First-principles data

Within DFT-PBEsol, Be3Zn5S7Se (space group P3m1, No. 156) is found to have a volume of 18 A^3/atom. Fr2CuAgS4 (space group Amm2, No. 38) was studied in DFT (r2SCAN) (remark: doubtful), where its harmonic average of the effective mass of holes over crystal directions equals 1.966 m₀. Within hybrid DFT (HSE06), Hf2CoCuGe2 (space group P3m1, No. 156) is found to have a volume of 16 A^3/atom. IrAgCu2 (space group P4/mmm) (at 5 GPa) was studied in DFT-PBEsol, where its volume equals 13 A^3/atom. Within PBEsol+SOC, YGaAl2 (space group P4/mmm) (remark: doubtful) is found to have an average electron speed at the Fermi level of 6.573 10⁵ m/s. Within PBE0, GdNbO4 (space group I41/amd, No. 141) is found to have a volume of 15 A^3/atom. Within LDA (VWN)+SOC, Mo5Al (space group P2/m, No. 10) is found to have an electronic density of states near the Fermi level (within about 0.4 eV) of 0.860 states/eV per atom. GaAlTe3 (space group Cmc21, No. 36) was studied in MACE-MPA-0+D3(BJ) (machine-learned potential), where its bulk modulus B equals 34 GPa. Cs2SnZn2Te4 (space group C2/m) was studied in DFT (r2SCAN) (remark: without LO-TO splitting), where its highest optical phonon frequency at Γ equals 193 cm^-1. SrCO3 (space group R3m) (-1% uniaxial strain along [1-100]) was studied in DFT (r2SCAN), where its volume equals 13 A^3/atom. As measured, unstrained SrCO3 (Pnma) has a volume of 12.84 Å³/atom (diffraction). Within PET-OMat-S (machine-learned potential), Zn2Ga2Sn2Sb5P (space group C2) (remark: without LO-TO splitting) is found to have a highest optical phonon frequency at Γ of 276 cm^-1. NaInO2 (space group R3m, No. 160) was studied in HSEsol, where its calculated VBM–CBM gap equals 3.5 eV. In experiments on NaInO2 (R-3m), the band gap is 3.9 eV (powder). LaAlSeS (space group Pm) was studied in AM05 (remark: doubtful: the k-points may have missed a band edge, or a crossing of bands), where its harmonic average of the effective mass of holes over crystal directions equals 0.464 m₀. CaIn4Bi2 (space group C2/m, No. 12) was studied in hybrid DFT (HSE06), where its volume equals 28 A^3/atom. Within DFT (r2SCAN), CaAg2S2 (space group P-3m1, No. 164) is found to have a θ_D from the mean sound velocity of 289.4 K. BeZnSi2Bi4 (space group I-4, No. 82) was studied in optB88-vdW, where its volume equals 30 A^3/atom. HfTiMnAu (space group P4mm) was studied in hybrid DFT (HSE06), where its softest optical mode frequency at q = 0 (negative if unstable) equals 91.89 cm^-1. Ca2SiF8 (space group C2/m, No. 12) was studied in PBEsol+D3, where its m_e* equals 0.59 m₀. Within PET-OMat-S+D3(BJ) (machine-learned potential), SnBiTe3 (space group R-3, No. 148) is found to have a bulk modulus B of 24 GPa. Within MACE-MPA-0 (machine-learned potential), Hf5Ni (space group P4/mmm, No. 123) is found to have a softest optical mode frequency at q = 0 (negative if unstable) of 47.03 cm^-1. Sn6SiC (space group P3m1) was studied in DFT (r2SCAN), where its softest optical mode frequency at q = 0 (negative if unstable) equals 28.77 cm^-1. Sc2SiTe (space group R3m) was studied in DFT-PBEsol, where its softest optical mode frequency at q = 0 (negative if unstable) equals 132.1 cm^-1, its phonon-limited basal-plane resistivity at 300 K equals 32.85 μΩ-cm, its phonon-induced electrical resistivity in the c direction at 300 K equals 27.56 μΩ-cm, its dimensionless electron–phonon coupling λ_el-ph equals 0.189 and its mean free path l_e of conduction electrons at 300 K equals 11.62 nm. NaLi2YSb2 (space group P-3m1, No. 164) was studied in hybrid DFT (HSE06), where its volume equals 23 A^3/atom. Si3Ge2C (space group Imm2, No. 44) was studied in DFT (r2SCAN), where its enthalpy of formation equals 0.1 eV/atom.